{"formula": "B31 nickel monosilicide", "case": "+3% biaxial strain in the (001) plane", "xc": "DFT (PBEsol)", "atomic volume [Å3/atom]": 12.1, "expt.": "unstrained NiSi (Pnma): volume = 12.09 Å³/atom (diffraction)"}